Computed values

tetragonal Al1 In1 N3 Sc1 [I4mm, No. 107] | SevenNet-0 (machine-learned potential) | formation energy per atom -0.84 eV per atom
orthorhombic Cu1 Fe1 Y1 [Imma, No. 74], (001) biaxial strain, ε = +2% | PBE | length of lattice vector a 5.172 angstrom | lattice parameter b 5.270 angstrom | unit-cell parameter c 7.385 angstrom | crystallographic density D_x 6.873 g/cm3 | mean distance to the closest neighbouring atom 2.740 angstrom | minimum first-shell distance around Y 3.022 angstrom
tetragonal Au2 I6 Li1 Sb1 [P4/m, No. 83] | PBE | crystallographic density D_x 5.543 g/cm3 | mean distance to the closest neighbouring atom 2.971 angstrom | length of lattice vector a 8.413 angstrom | unit-cell parameter c 5.436 angstrom | average distance from the Au site to its 4 nearest neighbors 3.278 angstrom
trigonal Cu1 Ni1 Ru1 [P3m1, No. 156] | r²SCAN (remark: doubtful: it includes the strain energy of another functional's geometry) | formation energy per atom 0.20 eV per atom
ZrTaSi4 [F222], +1% uniaxial strain along [001] | PBE | near-Fermi-level density of states (DOS, window half-width ≈ 0.2 eV) 0.226 states/eV per atom | strain energy E_s 1.640 meV per atom | tension-positive uniaxial stress 3.367 GPa
hexagonal Re1 Te4 Ti1 [P-6m2, No. 187] | r²SCAN (remark: doubtful: it includes the strain energy of another functional's geometry) | formation energy per atom -0.29 eV per atom
chalcopyrite copper indium selenide [I-42d, No. 122], uniaxial strain ∥ [110]: +1.5% | PBE | length of lattice vector a 5.915 angstrom | unit-cell parameter c 11.69 angstrom | crystallographic density D_x 5.462 g/cm3 | mean distance to the closest neighbouring atom 2.502 angstrom | minimum first-shell distance around Cu 2.452 angstrom | longest Cu–neighbour distance in the first coordination sphere 2.457 angstrom; vs experiment: unstrained CuInSe2 (I-42d): density = 5.75 g/cm³; unstrained CuInSe2 (chalcopyrite, I-42d): a = 5.785, c = 11.56 Å (298 K)
orthorhombic zinc indate (ZnIn2O4) [Pnma, No. 62], external pressure of 4.5 GPa | HSE06@PBE | calculated smallest direct gap 2.224 eV
monoclinic O6 Si2 Sn1 [C2, No. 5], (001) biaxial strain, ε = +0.75% | PET-OMAD-S (machine-learned potential) | mean atomic volume 14.3 Å^3/atom
orthorhombic Mo1 Se4 W1 [Pmmn, No. 59], (010) biaxial strain, ε = +0.5% | GFN1-xTB (tight binding) (remark: doubtful) | conduction-band effective mass 0.87 mₑ
In4GaAl2P7 [R3m] | PBE (remark: doubtful: it includes the strain energy of another functional's geometry) | formation energy per atom -0.33 eV per atom
cubic platinum (Pt) [Fm-3m, No. 225], (001) biaxial strain, ε = -0.8% | PBE | mean atomic volume 15.6 Å^3/atom; vs experiment: unstrained Pt (Fm-3m): volume = 15.08 Å³/atom (diffraction)
rhombohedral strontium titanium trioxide (SrTiO3) [R3m, No. 160] | PBE (remark: without LO-TO splitting) | top zone-centre optical mode 543 cm^-1; vs experiment: SrTiO3 (cubic perovskite, Pm-3m): highest zone-centre phonon = 546.1 cm⁻¹ (single crystal, 300 K, FTIR reflectivity)
trigonal Ga2 In2 S1 Se3 [P3m1, No. 156], (0001) biaxial strain, ε = +1.2% | PBE+D3(BJ) | strain perpendicular to the (0001) plane -0.724 %
orthorhombic As5 Ga1 In4 [Imm2, No. 44] | PET-OMAD-S (machine-learned potential) | G_H 26.21 GPa | Hill Young's modulus E_H 67.73 GPa | ν (Hill average) 0.292 | calculated Vickers hardness (empirical relation) 3.958 GPa | longitudinal wave velocity of the polycrystalline aggregate 4.015 km/s | transverse acoustic velocity v_T in polycrystalline form 2.176 km/s
ZnGaS2Cl [P2/m], at 4.5 GPa | LDA | mean atomic volume 17.8 Å^3/atom
rhombohedral C2 Hf1 Zr1 [R-3m, No. 166], under +1.5% shear between [1-100] and [0001] | optB88-vdW | near-Fermi-level density of states (DOS, window half-width ≈ 0.2 eV) 0.144 states/eV per atom | strain energy E_s 1.656 meV per atom | shear stress component 2.756 GPa
tetragonal Cu1 Se2 Tl1 [I-42d, No. 122], (110) biaxial strain, ε = -2.25% | LDA | mean atomic volume 23.7 Å^3/atom; vs experiment: unstrained Cu1 Se2 Tl1 (I-42d): volume = 24.81 Å³/atom (diffraction)
monoclinic B1 Ga5 P6 [Cm, No. 8] | revPBE | calculated band gap 1.25 eV
W3Ti5Si6Ge2 [Pmm2] | PBEsol | mean atomic volume 14.8 Å^3/atom
orthorhombic F4 Fe1 Mg1 [Cmmm, No. 65], uniaxial strain ∥ [001]: -2.25% | PBE+U | magnetic moment per atom 0.67 μ_B/atom
trigonal C2 In1 V1 [P3m1, No. 156], uniaxial strain ∥ [0001]: -1% | PBE | strain energy E_s 0.702 meV per atom | tension-positive uniaxial stress -1.689 GPa
tetragonal Ba1 Hf1 O6 Sr1 Zr1 [P4_2/mmc, No. 131] | SevenNet-l3i5 (machine-learned potential) | formation energy per atom -3.29 eV per atom
orthorhombic Ba2 O6 Ti1 Zr1 [Amm2, No. 38], uniaxial strain ∥ [100]: +0.5% | LDA | conduction-band effective mass 0.72 mₑ